Compound, Symmetry, Case, experiment, Theory, Volume [Å³/atom]
orthorhombic In₂TlAl₂Sb₅, "Imm2, #44", -, -, PET-OMat-S (machine-learned potential), 34.3
rhombohedral Sc₂CF₂, "R3̄m, #166", (0001)-plane biaxial strain: +1.5%, -, r²SCAN+D3(BJ), 13.2
cubic TaMoCo₄, "F4̄3m, #216", -, -, PBEsol, 11.9
hexagonal InSnSb, "P6₃mc, #186", -, -, PET-MAD-S 1.6 (machine-learned potential), 30.4
trigonal LiTlZrF₆, "P312, #149", (0001)-plane biaxial strain: +1.5%, -, MACE-MPA-0 (machine-learned potential), 18.7
orthorhombic Ba₂CdO₃, "Immm, #71", -, -, SCAN+rVV10, 18.0
half-Heusler ZrRuTe, -, -, -, N12, 20.0
SC16 gallium arsenide, "Pa3̄, #205", +3% strain applied along the [001] axis, unstrained GaAs (F-43m): volume 22.59 Å³/atom (diffraction), SevenNet-l3i5 (machine-learned potential), 22.2
In4N2PAs, I-4, +1.5% biaxial strain in the (001) plane, -, PET-OMAD-S (machine-learned potential), 20.6
monoclinic VMoSi₃Ge, "Cm, #8", -, -, PET-OMat-S (machine-learned potential), 13.7
rhombohedral Ga₇AlAs₇P, "R3m, #160", -, -, PET-MAD-S 1.6+D3(BJ) (machine-learned potential), 22.1
tetragonal Al₂GeS, "I4̄2d, #122", -, -, SevenNet-l3i5 (machine-learned potential), 22.9
monoclinic Hg₂V₂O₇, "C2/m, #12", -, Hg2V2O7 (Pnma): volume 12.73 Å³/atom (diffraction), PBEsol, 14.7
rhombohedral HfPtS₂, "R3̄m, #166", -, -, HISS, 20.6
rhombohedral CdAt₂, "R3̄m, #166", at 1.5 gigapascals, -, optB88-vdW, 38.1
cubic PdTl₂F₆, "Fm3̄m, #225", -, -, BLYP, 19.6
K2TiRuC6, Fm-3m, -, -, r²SCAN+D3(BJ)-ATM, 13.7
BaIn2Ga2, I4/mmm, -, -, PET-OMat-S (machine-learned potential), 26.9
orthorhombic Sc₂GaN₃, "Immm, #71", (001)-plane biaxial strain: +2.4%, -, r2SCAN, 11.3
rhombohedral Ca₂CdSO₆, "R3̄, #148", -, -, CHGNet 0.3.0+D3(BJ) (machine-learned potential), 11.5
orthorhombic Zn₂SeTe, "Pmn2₁, #31", -, -, r2SCAN, 25.5
monoclinic HfSn₃S₈, "P2, #3", -, -, PBEsol, 21.9
rhombohedral Sc₂ZnHfO₆, "R3, #146", -, -, PBEsol, 11.5
tetragonal Mg₂La₂Pd, "I4/mmm, #139", (001)-plane biaxial strain: +3%, -, HSE06, 28.2